- MnCo2Ni5 (Cmmm): vdW-DF-C09 calculated band-gap energy 0.00 eV
- cubic Cs2PoBr6 (#225): DD-PBE0 calculated band-gap energy 4.15 eV
- cubic Nb7Ge (#200): HSE06 calculated band-gap energy 0.00 eV
- triclinic HfTa2AlC4 (#2): PBEsol calculated band-gap energy 0.00 eV
- PtCoO2 delafossite, uniaxially strained by -2% along [1-100]: HSE06 calculated band-gap energy 0.00 eV; vs experiment: unstrained PtCoO2 (delafossite 3R, R-3m): band gap = 0 eV (metallic, no gap)
- Na4Y2ScInS8 (C2/m), +3% biaxial strain in the (100) plane, other dimensions held: HSE06 calculated band-gap energy 2.12 eV
- Tl2Al3P3S3 (Pmm2): AM05 calculated band-gap energy 0.65 eV
- trigonal ZrTaNb (#156): TPSS calculated band-gap energy 0.00 eV
- triclinic C6Al2Cl10N2S4 (#2), under 4.5 GPa pressure: HSE06+D3 calculated band-gap energy 1.60 eV
- cubic ErPdAs (#216): PBEsol+SOC calculated band-gap energy 0.00 eV
- Fe3Co3Ni2 (Immm): HSE06 calculated band-gap energy 0.00 eV
- In2AlTeSe2 (Cm), -3% biaxial strain in the (001) plane: r2SCAN calculated band-gap energy 1.71 eV
- monoclinic Y2TiMoCSi2 (#8): LDA calculated band-gap energy 0.00 eV
- orthorhombic Zr2Ti2Fe2As3 (#44): HSE06 calculated band-gap energy 0.00 eV
- triclinic C7H3ClN2O2 (#2), under 3 GPa pressure: HSE06+D3(BJ) calculated band-gap energy 3.73 eV
- trigonal HfMoVS6 (#149): r2SCAN+D3(BJ) calculated band-gap energy 0.00 eV
- monoclinic ordered Cd0.5Hg0.5SnSe2 (#10): HSE06 calculated band-gap energy 0.00 eV
- hexagonal niobium iron antimonide (#186): AM05+SOC (remark: doubtful: the gap is so narrow that the bands may be crossed or inverted) calculated band-gap energy 0.14 eV; vs experiment: NbFeSb (F-43m): band gap = 0.51 eV (at an unstated temperature, from high-temperature transport measurements)
- CaSiP2O8 (C2/c), -2.4% uniaxial strain along [001]: r2SCAN calculated band-gap energy 6.61 eV
- CdMnSn (P4/nmm): LDA (remark: not the ground state) calculated band-gap energy 0.00 eV
- Y4Co2InGa3 (Cm): TM calculated band-gap energy 0.00 eV
- orthorhombic vanadium monotelluride (#63): vdW-DF-cx calculated band-gap energy 0.00 eV
- Ge4Se3Te (Pm), +0.8% uniaxial strain along [010]: GW (G₀W₀@r2SCAN) calculated band-gap energy 1.03 eV
- CrPt2Zn (P4/mmm): PBEsol calculated band-gap energy 0.00 eV